## (010)-oriented Ta<sub>2</sub>O<sub>5</sub> surface (Pmmn), 6.6 Å slab
PBE results
calculated E<sub>g</sub>^dir: 2.917 eV
lab value: bulk Ta2O5 (Amm2): band gap = 4.0 eV (powder, diffuse reflectance)

## (11-20)-oriented ordered Mg<sub>0.5</sub>Zn<sub>0.5</sub>Te surface (P3m1), 8.9 Å slab
r2SCAN+rVV10 results
calculated E<sub>g</sub>^dir: 2.690 eV

## PtSnS<sub>4</sub> (C2/m), sheet, 4 monolayers
HSE06@PBE results
calculated E<sub>g</sub>^dir: 1.694 eV

## (11-20)-oriented Zn<sub>2</sub>HgCdS<sub>4</sub> surface (P3m1), 6.0 Å slab
HSE06@PBE results
calculated E<sub>g</sub>^dir: 2.862 eV

## (11-20)-oriented TiRbCsF<sub>6</sub> surface (P3m1), 12.1 Å slab
HSE06 results
calculated E<sub>g</sub>^dir: 6.631 eV

## (11-20)-oriented Hg<sub>2</sub>Cd<sub>2</sub>SeTe<sub>3</sub> surface (P3m1), 6.8 Å slab
PBEsol results
calculated E<sub>g</sub>^dir: 1.312 eV

## (11-20)-oriented Al<sub>2</sub>NP surface (P3m1), 3.5 Å slab
HSE06 results
calculated E<sub>g</sub>^dir: 3.689 eV

## HfO<sub>2</sub>, (100) film, t ≈ 10 Å, outermost O atoms replaced with S
PBEsol results
calculated E<sub>g</sub>^dir: 1.974 eV

## (010)-oriented AlGaLi<sub>2</sub>O<sub>4</sub> surface (C2/m), 5.7 Å slab
HSE06@PBE results
calculated E<sub>g</sub>^dir: 4.733 eV

## monoclinic GeAs
rev-vdW-DF2 results
remark: doubtful: the gap is so narrow that the bands may be crossed or inverted
calculated E<sub>g</sub>^dir: 0.170 eV
lab value: band gap = 0.8 eV (monoclinic layered, single crystal, 77 K, scanning tunnelling spectroscopy)

## (110)-oriented ScCuSe<sub>2</sub> surface (I-42d), 4.0 Å slab
PBEsol results
calculated E<sub>g</sub>^dir: 1.772 eV

## ZnSn<sub>3</sub>O<sub>4</sub> (Pmm2), sheet, 1 monolayer
HSE06@PBE results
calculated E<sub>g</sub>^dir: 3.481 eV

## InGaAl2S6 (Cm)
HSE06@PBE results
calculated E<sub>g</sub>^dir: 2.579 eV

## (001)-oriented anticotunnite Na<sub>2</sub>S surface, 12.5 Å slab
PBE+D4 results
calculated E<sub>g</sub>^dir: 1.915 eV

## (100)-oriented Al<sub>2</sub>GaAs<sub>3</sub> surface (I-4m2), 4.0 Å slab
HSE06 results
calculated E<sub>g</sub>^dir: 2.612 eV

## GaIn<sub>2</sub>As<sub>3</sub>, (11-20) film, slab thickness ca. 11 Å, Miller indices {110} in the underlying cubic lattice, Sb substitution at the outermost As positions
HSE06@PBE results
calculated E<sub>g</sub>^dir: 1.102 eV